We ran PBEsol on Ca2InGaP2 in P4mm, tetragonal and found that its calculated VBM–CBM gap is 0.00 eV.
When Pb2CdSe2Te in Immm is calculated with HSE06, the calculated VBM–CBM gap is 0.24 eV.
When the (001) surface of GeO2 in C2/m (10.6 Å film) is calculated with HSE06, the average nearest-neighbor distance is 1.852 Å, the separation of the film's two opposite outermost atomic planes is 10.85 Å and the minimum interatomic distance is 1.798 Å.
When a neutral Co vacancy defect in Mn2CoPtNi2Al2 in P-4m2, tetragonal (simulation box of 32 atoms) is calculated with PBEsol, the density of states within about 0.4 eV of the Fermi energy is 0.512 states/eV per atom, the degree of spin polarisation around E_F is 8.77 %, the total spin magnetic moment of the cell is 32.19 Bohr magnetons and the maximum spin magnetic moment on a single atom is 3.302 Bohr magnetons.
When a PtNi3(010) slab in C2/m, monoclinic (film thickness 3.9 Å) is calculated with PBEsol, the average nearest-neighbor distance is 2.391 Å, the separation of the film's two opposite outermost atomic planes is 2.619 Å and the minimum interatomic distance is 2.310 Å.
When Ge substituting for N (6-fold site) in wurtsalt ZnZrN2 in P3m1 (1 in 18) is calculated with PBEsol, the total spin magnetic moment of the cell is 1 Bohr magnetons and the maximum spin magnetic moment on a single atom is 0.228 Bohr magnetons.
When a La4AgZn2Al(10-10) slab in R-3m, rhombohedral (film thickness 7.6 Å) is calculated with r2SCAN+SOC (remark: doubtful: it includes the strain energy of another functional's geometry), the surface formation energy is 0.97 J/m^2.
We ran HSE06 on As substituting for S (site 3 of 3) in La3CuSiS7 in P63 (1 in 28) and found that its ΔE_sub is 2.80 eV.
When a 2D slab of ZrTi2Sn2Se10 in C2/m, monoclinic (2 monolayers) is calculated with r2SCAN+D3(BJ), the CBM depth below vacuum is 5.48 eV.
When Re substituting for Nb (site 1 of 2) in NbSe2 in P63/mmc (1 in 12) is calculated with r2SCAN+SOC (remark: doubtful: a reported test of magnetic order or of stability may not show what is said of it), the density of states within about 0.4 eV of the Fermi energy is 0.549 states/eV per atom.
We ran PBEsol on a BaCu2Te2(010) slab in Pnma, orthorhombic (film thickness 6.6 Å) and found that its valence band maximum below the vacuum level is 3.77 eV.
When an Y2HfGa2(100) slab in P4/mbm, tetragonal (film thickness 18.2 Å) is calculated with r2SCAN, the E_vac − E_F is 3.16 eV.
When substitutional Na on the Mg site in MgO2 in Pa-3, cubic (1/16 substitution) is calculated with MACE-MPA-0 (machine-learned potential), the ΔE_sub is 3.39 eV.
When a Sc3ZnAl3Ge2(10-10) slab in P-62m, hexagonal (film thickness 5.9 Å) is calculated with r2SCAN, the average nearest-neighbor distance is 2.634 Å, the separation of the film's two opposite outermost atomic planes is 4.569 Å and the minimum interatomic distance is 2.584 Å.
When the (101) surface of Y4Ag in I4/mmm (6.9 Å film) is calculated with PBEsol, the density of states within about 0.2 eV of the Fermi energy is 1.688 states/eV per atom.
As measured, PdSe2 (layered pentagonal, Pbca) has a band gap of 0.49 eV (300 K, photoconductor spectral response). We ran ωB97X on PdSe2 in P21/c, monoclinic (remark: doubtful) and found that its calculated largest energy gap near the Fermi level is 4.990 eV and its calculated E_gap (HOMO-LUMO) is 4.990 eV.